DFT results

Within r²SCAN-L, orthorhombic YScAg<sub>4</sub> (Cmmm) is found to have a calculated band-gap energy of 0.00 eV.
Within HSE06, trigonal Ni<sub>2</sub>CuAl<sub>3</sub> (P-3m1) (on the lattice of Pd2CuAl3) is found to have a calculated band-gap energy of 0.00 eV.
Within HISS, Pb3HgSeTe3 (Amm2) is found to have a calculated band-gap energy of 0.94 eV.
rhombohedral ordered ZnSe<sub>0.5</sub>Te<sub>0.5</sub> (R3m) was studied in GW (G0W0 from HSE06), where its calculated band-gap energy equals 1.97 eV. Measurements on ZnSe0.5Te0.5 (alloy, F-43m) find a band gap of 2.12 eV.
cubic Rb<sub>2</sub>MgCdF<sub>6</sub> (Fm-3m) (+1.5% biaxial strain in the (001) plane) was studied in HSE06, where its calculated band-gap energy equals 7.26 eV.
tetragonal ordered CdS<sub>0.5</sub>Se<sub>0.5</sub> (I-42d) was studied in HSE06, where its calculated band-gap energy equals 1.74 eV.
rhombohedral Sc<sub>2</sub>MgSe<sub>4</sub> (R3m) was studied in DD-PBE0, where its calculated band-gap energy equals 1.48 eV. When Sc2MgSe4 (Fd-3m) is measured, the band gap is 2.3 eV (powder, optical absorption).
tetragonal HfPdCuSi<sub>2</sub> (I-4m2) was studied in r²SCAN+rVV10, where its calculated band-gap energy equals 0.00 eV.